First-principles data

* NbRh [P4/mmm], -0.8% biaxial strain in the (100) plane: PBEsol+DMFT theoretical band gap 0.00 eV; vs measured: unstrained NbRh (L1_0, P4/mmm): band gap = 0 eV (a metal, no gap)
* ordered Mg₀.₂₅Cd₀.₅Hg₀.₂₅S [I4̄2m], (001)-plane biaxial strain: -0.5%: DFT-HSE06 theoretical band gap 2.20 eV
* ordered In₀.₂₅Al₀.₇₅As₀.₅Sb₀.₅ [R3m]: DFT-HSE06 theoretical band gap 1.09 eV
* Cd₂MgSeTe₂ [Cm]: DFT-HSE06 theoretical band gap 1.92 eV
* Nb₂SnO₆ [C2/c], -4.5% (001) biaxial strain, out-of-plane dimension fixed: DFT-PBEsol theoretical band gap 1.40 eV; vs measured: unstrained Nb2SnO6 (C2/c): band gap = 2.4 eV
* LuScN2 [C2/m]: HISS theoretical band gap 1.37 eV
* ordered W₀.₅Mo₀.₅Ru [Cmmm], with the lattice vectors of WMoPt₂: MS2 theoretical band gap 0.00 eV
* YTlTe₂ [R3m], with the lattice vectors of TlBiTe₂: DFT-HSE06 theoretical band gap 1.22 eV
* CuMo₄ [I4/m]: HISS theoretical band gap 0.00 eV
* CNH₆F [R3m], (0001)-plane biaxial strain: +1.5%: HSE06+D3 theoretical band gap 8.00 eV
* VSrP₂O₈ [C2/m]: HSE12s theoretical band gap 3.69 eV
* SrBaCsO₆I [R3]: DFT-HSE06 theoretical band gap 4.17 eV
* BeCs₄Sb₂ [R3̄m]: r²SCAN0 theoretical band gap 2.40 eV
* ordered FrCs₀.₅K₁.₅Cl₃ [C2/m]: DFT-PBEsol theoretical band gap 4.64 eV
* Sn₂Pb₃HgTe₆ [C2/m]: DFT-HSE06 theoretical band gap 0.00 eV
* AuCs₄RbP₂ [R3̄m]: DFT-HSE06 theoretical band gap 1.28 eV